Computed values

Calculations on Ru2Rh2Co [Immm] with GGA-PBEsol (remark: without LO-TO splitting) yield a top zone-centre optical mode of 242 cm⁻¹.
Calculations on Ba2LuAsO6 [Fm-3m] with r²SCAN (remark: without LO-TO splitting) yield a top zone-centre optical mode of 745 cm⁻¹.
Calculations on MgGeZn3O5 [Imm2] with SevenNet-l3i5 (machine-learned potential) (remark: without LO-TO splitting) yield a top zone-centre optical mode of 529 cm⁻¹.
Calculations on CoSnO2 [P63/mmc] with PET-OMat-S (machine-learned potential) (remark: without LO-TO splitting) yield a top zone-centre optical mode of 553 cm⁻¹.
Calculations on Ag2InGaSe2Te2 [C2] (ε_biax = +2% in the (001) plane) with GGA-PBEsol (remark: without LO-TO splitting) yield a top zone-centre optical mode of 207 cm⁻¹.
Calculations on ZnSe (zinc selenide) [R3m] (ε_biax = -1% in the (0001) plane) with r²SCAN (remark: without LO-TO splitting) yield a top zone-centre optical mode of 240 cm⁻¹. Measurements on unstrained ZnSe (zincblende, F-43m) find a highest zone-centre phonon of 207 cm⁻¹ (Raman scattering).
With MACE-MPA-0 (machine-learned potential), we obtain for HfMoSn2S8 [C2/m] (remark: without LO-TO splitting) a top zone-centre optical mode of 315 cm⁻¹.
Calculations on KCaBN2 [I-4m2] with GGA-PBEsol (remark: without LO-TO splitting) yield a top zone-centre optical mode of 1650 cm⁻¹.
With GGA-PBEsol, we obtain for CuAu-ordered GaAlAs2 [P-4m2] (ε_biax = -2.25% in the (100) plane) (remark: without LO-TO splitting) a top zone-centre optical mode of 377 cm⁻¹.
With r²SCAN, we obtain for CuZr2 [C2/m] (remark: without LO-TO splitting) a top zone-centre optical mode of 240 cm⁻¹.
With r²SCAN, we obtain for AgPb2Br5 [C2/c] (at a pressure of 1.5 GPa) (remark: without LO-TO splitting) a top zone-centre optical mode of 143 cm⁻¹.
Calculations on In2MnZnF6 [Fm-3m] with MACE-MPA-0 (machine-learned potential) (remark: without LO-TO splitting) yield a top zone-centre optical mode of 422 cm⁻¹.